DFT results

compound, space group, functional, volume [Å³/atom], expt.
OsSbP, Pmn21, DFT-r2SCAN, 18.1, -
La2VO5, Pnma, DFT-HSE06, 15.3, -
BaAl2O4, R-3m, r²SCANh, 15.2, BaAl2O4 (P6322): volume 14.88 Å³/atom (diffraction)
tetragonal silicon dioxide, I-42d, r²SCAN+rVV10, 14.4, "SiO2 (P3221): volume 12.56 Å³/atom (298 K, diffraction)"
orthorhombic FeNiPt, Cmmm, DFT-r2SCAN, 12.8, -
triclinic Mg31O64Pd2Zr15, P1, DFT-r2SCAN, 12.8, -
tetragonal Ge2N11Nd3Si4, P4bm, DFT-r2SCAN, 12.9, -
tetragonal Mg2N5Zr3, I4/mmm, DFT-r2SCAN, 11.5, -
CuAl2SiO6, P1, r²SCAN+U, 8.6, -
monoclinic N5Sr2Zr3, P21/m, DFT-r2SCAN, 14.1, -
rhombohedral N3OZr4, R-3m, DFT-r2SCAN, 12.1, -
orthorhombic CuGa2Mg, Pnma, DFT-r2SCAN, 16.2, -